Calculated properties

LiRhSe₂ in P3̄m1, No. 164
functional: r²SCAN+rVV10
E_f: -0.9 eV/atom

VZnCd2Pb3 in C2/m
functional: SevenNet-l3i5 (machine-learned potential)
remark: not the ground state
E_f: 0.3 eV/atom

Nb₈CuNi₃Pt₁₂ in R3̄m, No. 166
functional: DFT (PBEsol)
E_f: -0.3 eV/atom

Ba4N2HCl in R-3m
functional: r2SCAN meta-GGA
remark: doubtful: two programs disagree under PBEsol
E_f: -1.2 eV/atom

Ta₈Ru₃Cd in P4/mmm, No. 123
functional: r²SCAN+SOC
E_f: -0.2 eV/atom

Pd₄PtSe in C2/m, No. 12
functional: DFT (PBEsol)
E_f: -0.1 eV/atom

C₁₇H₁₅NO₄ in P1, No. 1
functional: rVV10
remark: doubtful: the cell isn't fully relaxed
E_f: -0.2 eV/atom

MgCdSe₂ in P6̄m2, No. 187
functional: DFT (PBEsol)
E_f: -0.8 eV/atom

Ag₃InGa₂Se₆ in I4̄, No. 82
functional: PBEsol+D3(BJ)
remark: doubtful: it includes the strain energy of another functional's geometry
E_f: -0.3 eV/atom

Mg4Zn4S7Se in P3m1
functional: PBEsol+D3(BJ)
remark: doubtful: it includes the strain energy of another functional's geometry
E_f: -1.1 eV/atom

SrSn₂ in C2/m, No. 12
functional: DFT (PBEsol)
E_f: -0.6 eV/atom

C₇H₉N in Fdd2, No. 43
functional: DFT-LDA
remark: doubtful: it includes the strain energy of another functional's geometry
E_f: -0.1 eV/atom

Ba₄P₂S in Fd3̄m, No. 227
functional: WC
remark: doubtful: it includes the strain energy of another functional's geometry
E_f: -1.3 eV/atom

Ni12In3Sn in P4/mmm
functional: vdW-DF2
remark: doubtful: it includes the strain energy of another functional's geometry
E_f: 0.1 eV/atom

aluminium antimonide in Cmcm, No. 63
functional: RPA@r²SCAN
remark: doubtful: it includes the strain energy of another functional's geometry
E_f: -0.1 eV/atom
experiment: AlSb (F-43m): formation enthalpy = -50.4 kJ/mol

Ti₃VPt₂Si₃ in P3m1, No. 156
functional: DFT (PBEsol)
E_f: -0.2 eV/atom

YRu2Cd3 in P6/mmm
functional: PET-OMat-S (machine-learned potential)
E_f: 0.2 eV/atom

La₄PdCuZn₂ in P6̄m2, No. 187
functional: r²SCAN+D3(BJ)
E_f: -0.3 eV/atom

La₂S₂Te in I4/mmm, No. 139
functional: HSE06 hybrid DFT
remark: doubtful: it includes the strain energy of another functional's geometry
E_f: -2.0 eV/atom

trigonal K₃ErV₂O₈
functional: mBEEF
remark: doubtful: it includes the strain energy of another functional's geometry
E_f: -2.8 eV/atom

Cu₃InO₆ in Cmmm, No. 65
functional: BEEF-vdW
remark: doubtful
E_f: -0.7 eV/atom

Al₃S₄ in Fd3̄m, No. 227
functional: DFT-LDA
E_f: -1.1 eV/atom

Cu₂AlGaTe₄ in Pc, No. 7
functional: GAM
E_f: -0.1 eV/atom

CoAl₂Ge₂ in C2/m, No. 12
functional: DFT (PBEsol)
E_f: -0.2 eV/atom